First-principles data

HSE run on CoPtNiSi₃ (R3m, rhombohedral) finished: formation energy per atom = -0.29 eV/atom
PET-MAD-S 1.6 (machine-learned potential) run on Sn₂Ge₃S₂Te₃ (Cm, monoclinic), under uniaxial strain of +1% in the [100] direction, other dimensions fixed (remark: without LO-TO splitting) finished: ω_max(Γ) = 258 cm⁻¹
r²SCANh run on Hg2Mg2Se3Te (P-4m2), +1.6% biaxial strain in the (100) plane finished: theoretical energy gap = 0.94 eV
GGA-PBEsol run on Al₅As₄Sb (Imm2, orthorhombic) finished: longitudinal wave speed cL in a polycrystal = 5.510 km/s, polycrystalline transverse sound velocity = 3.099 km/s, θD from elastic constants = 355.9 K
HSE run on CaMgAgY (F-43m) finished: theoretical energy gap = 0.00 eV
MACE-MPA-0 (machine-learned potential) run on Ti₂VRh₉ (P-3m1, trigonal) finished: bulk elastic modulus = 236 GPa
mTASK run on Sr₆SbAs₂Br₃ (C2/m, monoclinic) finished: direction-averaged hole mass mh (harmonic mean) = 0.967 mₑ
HSE run on Ag₃PSe₄ (P-43m, cubic) (remark: doubtful) finished: theoretical Eg^dir = 1.350 eV
r²SCAN run on Ta₃W₂Nb (P4/mmm, tetragonal) finished: phonon resistivity ρph perpendicular to c at T = 300 K = 11.72 μΩ-cm, c-axis electron-phonon resistivity at 300 K = 22.45 μΩ-cm, electron-phonon interaction constant lambda = 0.661, mean free path of electrons at 300 K = 5.491 nm
mBEEF run on Ca₂ZnF₆ (P-3m1, trigonal) finished: formation energy per atom = -3.50 eV/atom
r²SCAN run on LuNiGa (P-6m2, hexagonal) finished: electronic density of states near the Fermi level (within about 0.2 eV) = 0.661 states/eV per atom, average Fermi velocity = 4.845 10⁵ m/s
HSE run on Zr2In (I4/mmm) finished: formation energy per atom = -0.28 eV/atom
r²SCAN run on ZrW2MoSi8 (Pmmm) finished: electronic density of states near the Fermi level (within about 0.4 eV) = 0.210 states/eV per atom
HSE run on Cu₆SnSb (Fm-3m, cubic), in the unit cell of Rh₆SnSb finished: electronic density of states near the Fermi level (within about 0.2 eV) = 0.319 states/eV per atom
MS2 run on Cs2SeN2 (R-3m) finished: theoretical energy gap = 1.43 eV
HSE run on Pb₄Se₂STe (Cmmm, orthorhombic) finished: theoretical energy gap = 0.68 eV
r²SCAN+rVV10 run on Cd₂Zn₄Se₃Te₃ (P3m1, trigonal) finished: average electron effective mass = 0.11 mₑ
HSE06+BSE run on SrHgC₂O₆ (R-3, rhombohedral) finished: binding energy Eb of the lowest-energy direct exciton = 1.243 eV, E_opt (first bright exciton) = 3.830 eV, BSE refractive index at 589 nm = 1.880
LDA run on MnPb2 (I4/mcm) (remark: not the ground state) finished: bulk elastic modulus = 51 GPa
GGA-PBEsol run on TaMoCuPt (Pmmm, orthorhombic) finished: ν (Hill average) = 0.343, longitudinal wave speed cL in a polycrystal = 4.885 km/s, polycrystalline transverse sound velocity = 2.390 km/s, θD from elastic constants = 326.0 K
BEEF-vdW run on Mo3Ir (Pm-3n), at 7.5 GPa finished: electronic density of states near the Fermi level (within about 0.2 eV) = 1.149 states/eV per atom
HSE run on GaSeS (Pmna) finished: theoretical energy gap = 2.23 eV
GGA-PBEsol run on Mg₂AuGaSe₄ (I-42m, tetragonal), P = 4 GPa finished: theoretical Eg^dir = 1.041 eV
r²SCAN run on GaAl5N5P (P3m1) finished: theoretical energy gap = 0.00 eV
r²SCAN run on CsKPdCl₄ (Pmmm, orthorhombic), +3% (001) biaxial strain finished: maximum first-shell Pd–neighbour separation r_max = 2.325 angstrom, relative change in the (001) interplanar spacing = -1.705 %
HSE run on TiNbAu (P4/nmm, tetragonal) finished: wavenumber of the lowest-lying optical phonon at the Brillouin zone centre (negative if imaginary) = 87.91 cm⁻¹
HSE06+D3(BJ) run on C₂HgN₂S₂ (P2₁/c, monoclinic) finished: volume per atom = 19.2 A^3/atom; vs measured: C2HgN2S2 (C2/m): volume = 20.12 Å³/atom (diffraction)
HSE run on SrMgZnSi₂ (I-4m2, tetragonal) finished: bulk elastic modulus = 61 GPa
GGA-PBEsol run on Nb4W3Mo2 (P-3m1) (remark: without LO-TO splitting) finished: ω_max(Γ) = 250 cm⁻¹
GGA-PBEsol run on LiTaIrIn (F-43m, cubic) finished: εs = 33.4
r²SCAN run on SrPbHf₂O₆ (Imm2, orthorhombic) finished: formation energy per atom = -3.30 eV/atom
mBEEF run on Na2MoOBr5 (I4mm) (remark: not the ground state; doubtful: it relaxed to a cell whose proportions differ from the given one's by over 8%) finished: volume per atom = 33.3 A^3/atom